## NaAlSe2 (sodium aluminum selenide) (P-3m1, No. 164)
PBEsol results
cell volume per atom: 20.8 Å^3/atom
measured: NaAlSe2 (C2/c): volume 24.88 Å³/atom (diffraction)

## YV2O6 (P-31m)
PBEsol results
magnetic moment per atom: 0.11 μ_B/atom

## BaSr3O8 (Pmm2), +2.25% shear strain between [001] and [100]
DD-r2SCANH results
calculated Eg: 6.03 eV

## Hf4Pd4BiSb3 (hafnium palladium bismuth antimonide) (Fmm2, No. 42), in the Hf4Ni4BiSb3 lattice
rVV10 results
DOS within ~0.4 eV of EF: 0.674 states/eV per atom

## Cs2KHSe2O8 (C2/m)
r2SCAN+D3(BJ)-ATM results
calculated Eg: 4.84 eV

## Ca2InBi5 (I4/mmm)
vdW-DF2 results
cell volume per atom: 34.8 Å^3/atom

## TiVO4 (Pmn21)
r2SCAN results
longitudinal acoustic velocity (polycrystalline average): 5.908 km s⁻¹
polycrystalline shear wave velocity: 3.410 km s⁻¹
Debye temperature from elastic constants: 507.3 K

## BiAs7S12 (Pm), on the lattice of BiAs7Se12
rev-vdW-DF2 results
calculated Eg: 0.63 eV

## Pt4Cu3Al (I4/mmm)
LAK results
remark: doubtful: it includes the strain energy of another functional's geometry
formation energy from the elements: -0.48 eV per atom

## Pt3AuZn4 intermetallic (P4/mmm, No. 123)
r2SCAN results
cell volume per atom: 14.6 Å^3/atom

## AuAlSiO4 (I-4, No. 82)
LDA results
harmonic mean of the directional hole effective masses: 3.453 m_0
elastic tensor component C11: 15.40 GPa
elastic tensor component C12: 181.5 GPa
elastic tensor component C13: 91.61 GPa
elastic tensor component C33: 139.6 GPa

## cubic GeTe (Fm-3m, No. 225), under 8 GPa
PBEsol results
cell volume per atom: 22.8 Å^3/atom
measured: GeTe (Fm-3m) at ambient pressure: volume 27.16 Å³/atom (diffraction)